Simulation summary

Within PBEsol, a (100)-oriented surface of tetragonal Nb4N5 (I4/m) (6.8 Å film) is found to have a density of states within about 0.2 eV of the Fermi level of 0.309 states/eV per atom. Within PBEsol, FeAl (Imma) is found to have a density of states within about 0.2 eV of the Fermi level of 0.832 states/eV per atom, a mean Fermi velocity of 2.825 10⁵ m/s, a spin polarisation near the Fermi level of -33.29 % and a largest spin moment on one atom of 1.768 μB. When FeAl (Pm-3m) is measured, the ordered moment is 0 μB (for Fe).